Simulation summary

With PET-OMat-S (machine-learned potential), we obtain for CaMg3P2N6 (space group P1) a B_0 of 139 GPa. Calculations on Y3InN (space group Pm-3m) (on the lattice of Sc3InN) with DFT (PBEsol) yield a lowest zone-center optical phonon frequency (negative if imaginary) of 157.6 cm-1. With HISS, we obtain for Cs3K3TeS2Se3 (space group R3) a Hill shear modulus of 7.27 GPa, a modulus of elasticity (Hill average) of 18.68 GPa, an elastic modulus C11 of 26.37 GPa, an elastic modulus C12 of 13.79 GPa, an elastic modulus C13 of 7.77 GPa and an elastic modulus C33 of 21.51 GPa. Calculations on ordered Hg0.25Zn0.75Se0.25Te0.25S0.5 (space group Pmm2) with PET-OMat-S (machine-learned potential) yield a volume of 25 A^3/atom. Calculations on InB4P5 (space group Imm2) with DFT (PBEsol) yield a density of states within about 0.2 eV of the Fermi energy of 0.125 states/eV per atom, a Hill shear modulus of 85.41 GPa, a modulus of elasticity (Hill average) of 210.5 GPa, a ν_VRH of 0.232, a Vickers hardness (empirical model) of 12.90 GPa and a polycrystalline P-wave velocity of 7.991 km/s. Calculations on Ge3Al5 (space group Cmmm) with SCAN yield a volume of 17 A^3/atom. Calculations on Ti3Cu4Si2 (space group P-62m) with DFT (PBEsol) yield an E_f of -0.5 eV per atom. Calculations on Hf2Ge2SeS (space group P4mm) with PET-OMAD-S (machine-learned potential) yield an E_f of -1.1 eV per atom. Calculations on RuCo2Ag (space group P3m1) with DFT (PBEsol) yield a volume of 13 A^3/atom. Calculations on KAuO2 (space group Cmcm) with r2SCAN meta-GGA yield a volume of 19 A^3/atom. Measurements on KAuO2 (Pmmm) find a volume of 15.75 Å³/atom (diffraction). Calculations on SrCaMgPAs (space group Cmc21) (at 0.5 GPa) with HSE06 hybrid DFT yield a lowest zone-center optical phonon frequency (negative if imaginary) of 82.91 cm-1. Calculations on Gd2MnNi2 (space group Immm) with MS-B86bl yield a density of states within about 0.2 eV of the Fermi energy of 0.857 states/eV per atom, a spin polarisation near the Fermi level of 27.06 % and a largest local spin magnetic moment μ_spin of 7.098 Bohr magnetons.